According to PBEsol, tetragonal NbW (P4/nmm) (4 + 4 superlattice) has a basal-plane resistivity due to electron-phonon scattering at room temperature of 7.017 μΩ cm, an e-ph resistivity at room temperature (I ∥ c) of 15.75 μΩ cm, an electron-phonon coupling parameter of 0.324 and an electronic mean free path at room temperature of 10.85 nm.
At the PBEsol level, Pt2Al3 (P-3m1) (at 20 GPa) shows a lattice parameter along the a axis of 4.063 Å, a unit-cell parameter c of 5.037 Å, a density ρ of 10.86 g/cm3, an average nearest-neighbor distance ⟨d_NN⟩ of 2.431 Å, a shortest Al–neighbor distance in the first coordination shell of 2.417 Å and a maximum first-shell bond length around aluminum of 2.952 Å. Measurements on Pt2Al3 (Ni2Al3 type, P-3m1) at ambient pressure find a = 4.207, c = 5.173 Å (powder XRD with LaB6 standard). Measurements on Pt2Al3 (phase not stated) at ambient pressure find a density of 9.862 g/cm³ (phase stable below 1794 K, X-ray).
At the GFN1-xTB (tight binding) level, c-boron phosphide (-3% uniaxial strain along [111], other dimensions held) shows a theoretical minimum vertical band gap of 2.961 eV. Experimentally, BP (F-43m) has a smallest direct gap of 4.25 eV (film, photo- and electroreflectance).
According to r²SCAN, trigonal BeZnSeTe (P3m1) (+1.5% biaxial strain in the (0001) plane) has a theoretical energy gap of 1.8 eV.
According to r²SCAN, antiperovskite K3BrO has a density ρ of 2.523 g/cm3, an average nearest-neighbor distance ⟨d_NN⟩ of 2.814 Å, a lattice parameter along the a axis of 5.197 Å and a mean Br-site bond distance (CN = 12) of 3.675 Å.
At the r²SCAN level, tetragonal Zr2Ni (I4/mcm) shows an electrical resistivity at 300 K of 84 μΩ cm.
According to PBEsol, L21 ZrPd2Al has a volume of 16 A^3/atom.
According to r²SCAN, CsCl-type CaPd (Pm-3m) has a theoretical energy gap of 0.0 eV.
At the PBEsol level, rhombohedral germanium telluride (+3% biaxial strain in the (11-20) plane) shows a strain along the (11-20) plane normal of -1.251 %.
According to PBEsol, rock-salt SnSe (Fm-3m) has a bulk modulus B_0 of 56 GPa. In experiments on SnSe (GeS-type orthorhombic (Phase I), Pnma), the bulk modulus is 39.8 GPa (powder, 300 K, EOS fit to synchrotron XRD P-V data).
At the PET-MAD-S 1.6 (machine-learned potential) level, Cs2SnI6 (Fm-3m) shows a polycrystalline longitudinal sound velocity of 1.843 km s⁻¹, a polycrystalline shear wave velocity of 0.975 km s⁻¹ and a θ_D from elastic constants of 91.28 K.
According to PBE, tetragonal TiMo2 (I4/mmm) has a lowest zone-center optical phonon frequency (negative if imaginary) of 217.2 cm-1.
At the PBEsol level, SrAlSiH (P3m1) shows a bulk modulus B_0 of 55 GPa.
At the PBEsol level, hexagonal TaTiCo6 (P-6m2) shows a theoretical energy gap of 0.0 eV.
According to PBEsol, B1 strontium sulfide (+1.2% uniaxial strain along [111]) has a lattice parameter along the a axis of 5.987 Å, a density ρ of 3.705 g/cm3, an average nearest-neighbor distance ⟨d_NN⟩ of 2.994 Å, a shortest Sr–neighbor distance in the first coordination shell of 2.994 Å, a maximum first-shell bond length around strontium of 2.994 Å and a mean transverse normal strain of -0.340 %. Experimentally, unstrained SrS (Fm-3m) has a = 6.019 Å and a density of 3.643 g/cm³.
According to PBEsol, wurtzite cadmium telluride (P63mc) (at 1.5 GPa) has a second-order elastic constant C33 of 78.39 GPa, a second-order elastic constant C44 of 10.69 GPa, a Poisson's ratio (Hill) of 0.378, a polycrystalline longitudinal sound velocity of 3.303 km s⁻¹, a polycrystalline shear wave velocity of 1.464 km s⁻¹ and a θ_D from elastic constants of 153.1 K. Experimentally, CdTe (F-43m) at ambient pressure has a longitudinal speed of sound of 3.08 km/s and a Debye temperature of 160 K (calorimetric, limit T to 0 K). Experimentally, CdTe (zincblende, F-43m) at ambient pressure has a Poisson's ratio of 0.41 and a transverse speed of sound of 1.7 km/s (300 K).
At the PBEsol level, trigonal NbRe2 (P-3m1) shows a volume of 15 A^3/atom.
According to r²SCAN, L12 LaTl3 (Pm-3m) has a volume of 29 A^3/atom.
At the PBEsol level, trigonal TiNbCN (P3m1) shows a lattice parameter along the a axis of 2.963 Å, a unit-cell parameter c of 5.530 Å, a density ρ of 6.590 g/cm3 and an average nearest-neighbor distance ⟨d_NN⟩ of 2.188 Å.
At the r²SCAN level, tetragonal ZrTaGe2 (P4/mmm) (remark: without LO-TO splitting) shows a highest Γ-point phonon frequency of 286 cm-1.
According to PET-OMAD-S (machine-learned potential), cubic potassium tantalate (at 6 GPa) has a polycrystalline longitudinal sound velocity of 7.324 km s⁻¹, a polycrystalline shear wave velocity of 4.198 km s⁻¹ and a θ_D from elastic constants of 601.6 K. Experimentally, KTaO3 (cubic perovskite, Pm-3m) at ambient pressure has a Debye temperature of 594 K (from elastic constants, low-temperature limit).
According to HSE06@PBE, NaN3 (R-3m) (+1% uniaxial strain along [0001]) has a theoretical energy gap of 5.2 eV.
According to PBEsol, GeSiC2 (P-4m2) (-0.5% uniaxial strain along [001]) has a second-order elastic constant C13 of 131.1 GPa, a second-order elastic constant C33 of 348.6 GPa, a second-order elastic constant C44 of 214.6 GPa, an energy difference ΔE with respect to the unstrained lattice of 0.270 meV/atom, a uniaxial stress (tension positive) of -1.396 GPa and a Poisson's ratio (Hill) of 0.180.
According to RPBE+D3, cubic cesium auride (Pm-3m) (+2.4% biaxial strain in the (110) plane) has a directionally averaged hole effective mass (harmonic mean) of 0.340 m₀, an energy difference ΔE with respect to the unstrained lattice of 1.897 meV/atom and an avg. in-plane stress (+ = tension) of 0.278 GPa.
At the PBEsol level, tetragonal Al3PSb2 (I-4m2) shows a second-order elastic constant C33 of 89.99 GPa, a second-order elastic constant C44 of 40.63 GPa, a Poisson's ratio (Hill) of 0.278, a hardness (Vickers, empirical estimate) of 4.906 GPa, a polycrystalline longitudinal sound velocity of 5.292 km s⁻¹ and a polycrystalline shear wave velocity of 2.935 km s⁻¹.
At the PBEsol level, trigonal InAuPdSb (P3m1) shows a formation enthalpy of -0.3 eV per atom.
According to HSE06@PBE, Li3Sb (Fm-3m) (+1.8% shear strain between [001] and [110]) has a theoretical energy gap of 1.2 eV. In experiments on unstrained Li3Sb (β, Fm-3m), the band gap is 1.25 eV.
At the MACE-MPA-0 (machine-learned potential) level, Ta3Ru2Ti (P4/mmm) shows a lowest zone-center optical phonon frequency (negative if imaginary) of 68.96 cm-1.
At the SevenNet-0 (machine-learned potential) level, CaC2-type barium peroxide (-1.2% biaxial strain in the (001) plane) shows a volume of 17 A^3/atom. In the lab, unstrained BaO2 (I4/mmm) shows a volume of 16.52 Å³/atom (diffraction).
At the LDA level, Heusler ScNi2Sn shows a volume of 14 A^3/atom. In experiments on ScNi2Sn (Fm-3m), the volume is 15.10 Å³/atom (diffraction).
According to PBEsol, trigonal TaNbGe (P3m1) has a volume of 18 A^3/atom.
At the PBEsol level, monoclinic Mg4TeSe3 (Cm) shows a volume of 28 A^3/atom.